Highest zone-center phonon (calculated without LO-TO splitting), by material and method

monoclinic double perovskite Sr2NiTeO6
- expt.: 762 cm⁻¹ (powder, Raman)
- calculated, r2SCAN+U: 744 cm⁻¹

AgOCN (P21/m)
- expt.: 2152 cm⁻¹ (powder, FT-IR absorption)
- calculated, r2SCAN+D3(BJ): 2245 cm⁻¹
- calculated, rev-vdW-DF2: 2216 cm⁻¹
- calculated, PET-MAD-S 1.6+D3(BJ) (machine-learned potential): 2213 cm⁻¹
- calculated, rVV10: 2158 cm⁻¹
- calculated, r2SCAN+rVV10: 2237 cm⁻¹
- calculated, HSE06+D3: 2305 cm⁻¹
- calculated, DFT-LDA: 2278 cm⁻¹

MnWO4 (P2/c)
- expt.: 885 cm⁻¹ (Raman scattering)
- calculated, HSE06 hybrid DFT: 903 cm⁻¹
- calculated, DFT-LDA: 768 cm⁻¹
- calculated, vdW-DF2: 764 cm⁻¹
- calculated, PBE0: 906 cm⁻¹
- calculated, r2SCAN+D4: 847 cm⁻¹
- calculated, DFT (PBEsol): 779 cm⁻¹
- calculated, revTPSS: 795 cm⁻¹
- calculated, optB88-vdW: 785 cm⁻¹

Li2TeS3 (P21/c)
- expt.: 364 cm⁻¹ (powder, FT-Raman spectroscopy)
- calculated, r2SCAN meta-GGA: 383 cm⁻¹

tetragonal BaC2
- expt.: 1832 cm⁻¹ (powder)
- calculated, HSE06 hybrid DFT: 1923 cm⁻¹
- calculated, rSCAN: 1903 cm⁻¹
- calculated, r2SCAN meta-GGA: 1892 cm⁻¹
- calculated, CHGNet 0.3.0 (machine-learned potential): 1859 cm⁻¹
- calculated, DFT (PBEsol): 1852 cm⁻¹
- calculated, DFT (PBE): 1845 cm⁻¹

perovskite KCoF3 (Pm-3m)
- expt.: 423 cm⁻¹ (at room temperature, by infrared reflectivity, on a single crystal)
- expt.: 422.9 cm⁻¹ (infrared reflectivity fit)
- calculated, r2SCAN+U, harmonic: 446 cm⁻¹
- calculated, PBE0: 414 cm⁻¹
- calculated, PBE+U: 385 cm⁻¹
- calculated, DFT-LDA: 486 cm⁻¹
- calculated, HSE06 hybrid DFT: 411 cm⁻¹
- calculated, r2SCAN meta-GGA: 438 cm⁻¹
- calculated, DFT (PBE): 378 cm⁻¹
- calculated, AM05: 409 cm⁻¹

rhombohedral KAsF6
- expt.: 703 cm⁻¹ (powder, infrared absorption)
- calculated, r2SCAN meta-GGA: 671 cm⁻¹
- calculated, DFT (PBE): 641.1 cm⁻¹

vysotskite (PdS)
- expt.: 400.1 cm⁻¹ (tetragonal PdS, ceramic, 10 K, Raman scattering)
- calculated, r2SCAN+rVV10: 395 cm⁻¹
- calculated, r2SCAN meta-GGA: 387 cm⁻¹

γ-InSe (R3m)
- expt.: 227 cm⁻¹ (gamma (layered), Raman)
- expt.: 225 cm⁻¹ (γ (3R), single crystal, A1 nonpolar mode, Raman scattering)
- calculated, optB88-vdW: 215.2 cm⁻¹
- calculated, PET-OMat-S+D3(BJ) (machine-learned potential): 221.2 cm⁻¹
- calculated, rev-vdW-DF2: 217.3 cm⁻¹
- calculated, DFT-LDA: 229.8 cm⁻¹
- calculated, CHGNet 0.3.0+D3(BJ) (machine-learned potential): 166.2 cm⁻¹
- calculated, PET-OMAD-S+D3(BJ) (machine-learned potential): 227.3 cm⁻¹
- calculated, PBEsol+D3(BJ): 236.5 cm⁻¹
- calculated, PBE+D4: 224.3 cm⁻¹

delafossite CuGaO2 (R-3m)
- expt.: 729 cm⁻¹ (rhombohedral delafossite, Raman spectroscopy)
- calculated, PBE0: 732 cm⁻¹
- calculated, HSE06 hybrid DFT: 729 cm⁻¹
- calculated, DFT-LDA: 732.3 cm⁻¹
- calculated, DFT (PBEsol): 705.2 cm⁻¹
- calculated, DFT (PBE): 676 cm⁻¹
- calculated, PBEsol, harmonic, on the crystal relaxed again in that: 705 cm⁻¹
- calculated, r2SCAN meta-GGA: 726 cm⁻¹
- calculated, SCAN: 719 cm⁻¹

NiGa2S4 (P-3m1)
- expt.: 450 cm⁻¹ (trigonal layered, single crystal, Raman scattering)
- calculated, r2SCAN+rVV10: 458 cm⁻¹

Cs2UCl6 (P-3m1)
- expt.: 311 cm⁻¹ (single crystal, Raman)
- calculated, r2SCAN+U: 301 cm⁻¹

KGe3TaO9 (P-6c2)
- expt.: 976 cm⁻¹ (powder, Raman)
- calculated, r2SCAN meta-GGA: 987 cm⁻¹

scheelite-type ScVO4
- expt.: 826.1 cm⁻¹ (powder, Raman)
- calculated, PET-MAD-S 1.6 (machine-learned potential): 813.5 cm⁻¹
- calculated, HSE06 hybrid DFT: 868.3 cm⁻¹
- calculated, DFT (PBEsol): 822.1 cm⁻¹
- calculated, HSEsol: 880.6 cm⁻¹
- calculated, vdW-DF3-opt1: 822.3 cm⁻¹
- calculated, PET-OMAD-S (machine-learned potential): 810.8 cm⁻¹
- calculated, r2SCAN meta-GGA: 838.9 cm⁻¹
- calculated, HISS: 900.3 cm⁻¹

fayalite (Fe2SiO4)
- expt.: 947 cm⁻¹ (293 K, polarized Raman spectroscopy)
- calculated, r2SCAN+U: 947 cm⁻¹

clinopyroxene MgGeO3
- expt.: 859 cm⁻¹ (powder, micro-Raman spectroscopy)
- calculated, r2SCAN meta-GGA: 858 cm⁻¹